DFT results

[DFT (PBEsol)] AuCoNi2Si4 in Pm, no. 6: lattice parameter a = 5.237 angstrom, cell parameter along the b axis = 3.438 angstrom, unit-cell parameter c = 5.689 angstrom, calculated density = 7.873 g/cm3, mean distance to the closest neighbouring atom = 2.292 angstrom, conventional-cell β = 90.66 degrees
[DFT (r2SCAN)] CdSSeZn in P3m1, no. 156, -1.2% biaxial strain in the (0001) plane: theoretical band gap Eg = 1.58 eV; vs measured: Cd0.5Zn0.5S0.5Se0.5 (wurtzite, P63mc): band gap 2.43 eV (film, 300 K, optical transmission)
[DFT (PBE)] C4HfNb2Ti in C2/m, no. 12: near-Fermi-level density of states (DOS, window half-width ≈ 0.2 eV) = 0.317 states/eV per atom
[DFT (PBE)] YLuAl2O6 in I-42m: electron effective mass = 0.67 m_e
[DFT (LDA)] GeN8Si2Sn3 in Pm, no. 6 (remark: doubtful): hole effective mass mh* harmonically averaged over directions = 1.642 m_e
[vdW-DF-cx] orthorhombic GeMgN2, +2% biaxial strain in the (001) plane: theoretical direct band gap = 2.506 eV; vs measured: GeMgN2 (Pna21): band gap 4.28 eV (film, optical transmittance)
[DFT (r2SCAN)] Ni2Th in Fd-3m, no. 227: Poisson's ratio (Hill) = 0.359, longitudinal wave velocity of the polycrystalline aggregate = 4.027 km s⁻¹, polycrystalline shear wave velocity = 1.889 km s⁻¹, elastic Debye temperature θD = 250.9 K
[DFT (PBEsol)] GeN4Si2 in P2_1/m, no. 11: shortest bond length from Ge to its first coordination sphere = 1.816 angstrom, d_max from Ge to its first coordination shell = 1.851 angstrom
[DFT (PBEsol)] NiSiAs in F-43m: volume = 14.9 Å3/atom
[DFT (PBEsol)] CdMg2ZnO4 in Pm: electron effective mass = 0.24 m_e
[DFT (r2SCAN)] Co7Ge3Si3Ti4 in R3m, no. 160, -1% biaxial strain in the (0001) plane (remark: doubtful: the average over energy may be far from the value at the Fermi level itself, and can even change the other way): near-Fermi-level density of states (DOS, window half-width ≈ 0.4 eV) = 0.710 states/eV per atom
[DFT (PBEsol)] AuPbO2 in P63/mmc, +0.8% uniaxial strain along [0001]: volume = 18.2 Å3/atom
[PBE+D3(BJ)] AlCl3 in C2/m, no. 12 (remark: without LO-TO splitting): ω_max(Γ) = 442 cm^-1
[DFT (PBEsol)] B4MoW in R-3m, no. 166, +1.5% biaxial strain in the (10-10) plane: εzz (z normal to the (10-10) plane) = -0.767 %
[SevenNet-0 (machine-learned potential)] ReW7 in C2/m, no. 12: volume = 16.1 Å3/atom
[DFT (r2SCAN)] BiIn2P in R3m, no. 160: calculated density = 6.149 g/cm3, mean distance to the closest neighbouring atom = 2.655 angstrom, lattice parameter a = 4.457 angstrom, unit-cell parameter c = 22.11 angstrom, mean bond length between the Bi site and its 4 nearest neighbours = 2.853 angstrom
[DFT (PBE)] In4Ga4P5As3 in Cm, Cm order with 50% unlike pairs: volume = 24.6 Å3/atom
[PBE+rVV10L] 4H-CSi in P6_3mc, no. 186, +1.6% biaxial strain in the (11-20) plane: hole effective mass mh* harmonically averaged over directions = 0.660 m_e; vs measured: unstrained CSi (4H, P63mc): hole mass 1 m_e (density-of-states)
[PBE+U] Gd6Tl23B in Fm-3m: enthalpy of formation = 0.00 eV per atom
[PBE+D3(BJ)] BiNbTe4 in P2_1/m, no. 11: enthalpy of formation = -0.18 eV per atom
[hybrid DFT (HSE06)] O6Si2Ti in C222, no. 21, +2% uniaxial strain along [100]: theoretical direct band gap = 6.106 eV
[r2SCAN+rVV10] PtS2Se2W in C2/m, no. 12, at 2 GPa: lattice parameter a = 12.17 angstrom, cell parameter along the b axis = 3.457 angstrom, unit-cell parameter c = 6.310 angstrom, calculated density = 8.467 g/cm3, mean distance to the closest neighbouring atom = 2.433 angstrom, shortest bond length from Pt to its first coordination sphere = 2.406 angstrom
[DFT (r2SCAN)] SiGe in P3m1, +3% biaxial strain in the (11-20) plane, other dimensions held: theoretical direct band gap = 0.834 eV
[PET-MAD-S 1.6 (machine-learned potential)] ZrPI, sheet, +3% biaxial strain in its plane (remark: without LO-TO splitting): ω_max(Γ) = 287 cm^-1